Calculated properties

Cr4Zn2CAs (P-3m1) | BLYP | net spin moment: 0.02 μB per atom
CAl4Br6O (R3m), in the unit cell of CAl4Cl6O | HSEsol | calculated minimum vertical band gap: 2.982 eV
TaAu2 (Immm) | PET-OMat-S (machine-learned potential) | bulk modulus: 187 GPa
Ca3In2O6 (I4/mmm) | HSE06+BSE | optical reflectivity at a wavelength of 589 nm: 12.71 % | refractive index at 589 nm: 2.108
Ta4AlW5 (P4/mmm), +2.4% (100) biaxial strain, out-of-plane dimension fixed | PBEsol | calculated VBM–CBM gap: 0.00 eV
V2MoGe2 (P4/mbm), -1% biaxial strain parallel to (110) | r²SCAN+SOC | DOS near E_F (about ±0.2 eV): 0.801 states/eV per atom
PbHSeBr (P63mc) | HSE06 | calculated minimum vertical band gap: 3.492 eV
Sn2Si4C5Ge (Pmm2), at a pressure of 5 GPa | r²SCAN-L | DOS near E_F (about ±0.4 eV): 0.069 states/eV per atom
SrLiAs (P63/mmc) | PBEsol | cell volume per atom: 23.1 Å³ per atom; vs experiment: SrLiAs (Pnma): volume = 23.13 Å³/atom (295 K, diffraction)
MgCd3S2TeSe (Pm), on the lattice of MgZn3S2TeSe | PBEsol | harmonic mean of the directional hole effective masses: 0.359 m_e
GaAsS4 (I-4) | PBEsol | conduction-band effective mass: 0.69 m_e
In2SnGeGa2Se6 (Amm2), +1.5% biaxial strain parallel to (001) | HSE06 | DOS near E_F (about ±0.4 eV): 0.337 states/eV per atom
nitronium nitrate (N2O5) (P63/mmc) | rev-vdW-DF2 | cell volume per atom: 11.6 Å³ per atom; vs experiment: volume = 11.89 Å³/atom (diffraction)
Zr4P3O (Cmmm) | HSE06 | DOS near E_F (about ±0.2 eV): 0.434 states/eV per atom
C10H8Cl2F2N2Pt (P-1) | r²SCAN+D3(BJ) | cell length a: 6.808 Å | length of lattice vector b: 7.004 Å | unit-cell edge length c: 7.534 Å | ρ_calc: 2.644 g/cm3 | mean nearest-neighbour distance: 1.278 Å | min. Pt–1NN distance: 2.011 Å; vs experiment: a = 6.956, b = 7.019, c = 7.63 Å (150 K, diffraction structure determination, on the paper's own axes)
CH3F2NOS (P-1), at 0.5 GPa | rVV10 | lowest zone-center optical phonon frequency (negative if imaginary): 39.61 1/cm
TlRhS2 (R3m) | HSEsol+SOC | cell volume per atom: 19.6 Å³ per atom
CHN (I4mm), at a pressure of 2 GPa | DD-PBE0 | calculated minimum vertical band gap: 10.48 eV | median optical excitation energy: 13.84 eV
Ba3Sc2O7 (I4/mmm) | MACE-MPA-0 (machine-learned potential) | G_H: 39.52 GPa | polycrystalline Young's modulus (Hill): 104.0 GPa | single-crystal elastic constant C11: 181.9 GPa | single-crystal elastic constant C12: 60.40 GPa | single-crystal elastic constant C13: 55.20 GPa | single-crystal elastic constant C33: 147.0 GPa
Ruddlesden-Popper Sr2TiO4 (I4/mmm), +4.5% uniaxial strain along [110] | PBEsol (remark: without LO-TO splitting) | highest optical phonon frequency at Γ: 571 1/cm; vs experiment: unstrained Sr2TiO4 (I4/mmm): highest zone-centre phonon = 578 cm⁻¹ (powder, Raman)
ordered CdSe0.8Te0.2 (R3m) | PET-MAD-S 1.6 (machine-learned potential) | cell volume per atom: 30.1 Å³ per atom
InCuO (Cmme), at 2.5 GPa | PBEsol | calculated VBM–CBM gap: 0.00 eV
WGaP (C2), +4.5% biaxial strain parallel to (001) | r²SCAN | cell volume per atom: 15.3 Å³ per atom
PdFe8Pt (Cmmm) | r²SCAN | net spin moment: 2.25 μB per atom